Simulation summary

Hf6CdBi2 (P-62m) was studied in TM, where its mean density of states in a window of roughly ±0.2 eV centred on EF equals 0.528 states/eV per atom. Within MACE-MPA-0 (machine-learned potential), Y8AlSb3Te4 (R-3m) (remark: without LO-TO splitting) is found to have a highest phonon wavenumber at q = 0 (without LO–TO splitting) of 245 1/cm. Within DFT-PBEsol, inverse Heusler Mn2CoGe ((001) biaxial strain, ε = -0.75%) (remark: doubtful) is found to have a mean density of states in a window of roughly ±0.2 eV centred on EF of 0.826 states/eV per atom, a mean Fermi speed of 1.232 10⁵ m/s, a spin polarization near the Fermi level of 96.81 %, a maximum spin magnetic moment on a single atom of 2.633 μ_B, an E_MAE (easy axis > 0) of 0.013 meV/atom and a volumetric magnetocrystalline anisotropy Kmc (positive for easy axis, negative for easy plane) of 0.179 MJ/m³. Within DFT (r2SCAN), Cd2EuSb2 (P-3m1) is found to have a calculated Eg of 0.0 eV. Measurements on it find a band gap of 0.52 eV (4 K, infrared transmission edge). Within GLLB-SC, Cu6SnMoS8 (F-43m) is found to have a calculated Eg of 1.5 eV. Within AM05, Ba2SrCl6 (P-62m) is found to have a calculated smallest direct gap of 4.379 eV. Zr4TaC5 (I4/m) was studied in BEEF-vdW, where its volume equals 13 Å3/atom. NbW2Mo8 (C2/m) ((010) biaxial strain, ε = -0.8%) was studied in TM, where its mean density of states in a window of roughly ±0.4 eV centred on EF equals 0.537 states/eV per atom. LuRhH6 (R-3m) was studied in DFT (r2SCAN), where its hole effective mass mh* harmonically averaged over directions equals 0.239 mₑ, its GH equals 47.06 GPa, its VRH Young's modulus equals 119.4 GPa, its C11 equals 169.3 GPa and its C12 equals 44.96 GPa. ZrMo2S8 (P-3m1) was studied in rev-vdW-DF2, where its heat of formation equals -0.6 eV/atom. Zn2HgS2Te (Cm) was studied in Stillinger-Weber (force field), where its wavenumber of the lowest-lying optical phonon at the Brillouin zone centre (negative if imaginary) equals 72.88 1/cm. Ir3Co4Rh (P4mm) (at 1.5 GPa) was studied in DFT (r2SCAN), where its total magnetic moment per atom equals 1.1 μB/atom. CsHgGaF6 (P312) ([11-20]–[1-100] shear strain: +3%) was studied in PET-OMat-S+D3(BJ) (machine-learned potential), where its E_strain equals 0.358 meV/atom and its shear stress component equals 0.208 GPa. InAlSb2 (R3m) ((0001) biaxial strain, ε = -1%) was studied in DFT (r2SCAN), where its wavenumber of the lowest-lying optical phonon at the Brillouin zone centre (negative if imaginary) equals 41.64 1/cm. C8H6O2 (P21/c) was studied in GW (G0W0 from PBEsol), where its calculated smallest direct gap equals 5.008 eV. Within r2SCAN+D3(BJ), monoclinic molybdenum ditelluride (0.5 GPa) is found to have a mean density of states in a window of roughly ±0.4 eV centred on EF of 0.319 states/eV per atom. Within DFT (r2SCAN), LuMnRh2 (Pmmm) is found to have a mean density of states in a window of roughly ±0.4 eV centred on EF of 0.431 states/eV per atom and a maximum spin magnetic moment on a single atom of 4.060 μ_B. Ti2Sn3S5Se5 (Cm) was studied in r2SCAN+D3(BJ), where its calculated smallest direct gap equals 0.753 eV. Within DFT (r2SCAN), Sc6WO12 (R-3) (1.5 GPa) is found to have a volume of 11 Å3/atom. In the lab, Sc6WO12 (R-3) at ambient pressure shows a volume of 11.66 Å³/atom (diffraction). Ca2In (Pnma) was studied in DFT (LDA), where its calculated Eg equals 0.0 eV. Sr2MnZnO2SeS (P3m1) was studied in PBEsol+DMFT, where its largest long-lived d-shell local moment in the paramagnetic state equals 4.791 μ_B and its max. d-shell μ_inst equals 4.813 μ_B. YFeB (P4/nmm) was studied in rMS-RPBEl, where its total magnetic moment per atom equals 0.5 μB/atom. Within DFT-PBEsol, Rh2CuAl3 (P4/mmm) (remark: without LO-TO splitting) is found to have a highest phonon wavenumber at q = 0 (without LO–TO splitting) of 379 1/cm. Within WC, TaV2C2 (R-3m) is found to have a mean density of states in a window of roughly ±0.2 eV centred on EF of 0.536 states/eV per atom.